DFT results

Measurements on Al5C3N (P63mc) find a volume of 11.22 Å³/atom (diffraction). Calculations on Al5C3N (space group P63mc) with PET-MAD-S 1.6 (machine-learned potential) yield a volume of 11 Å³ per atom.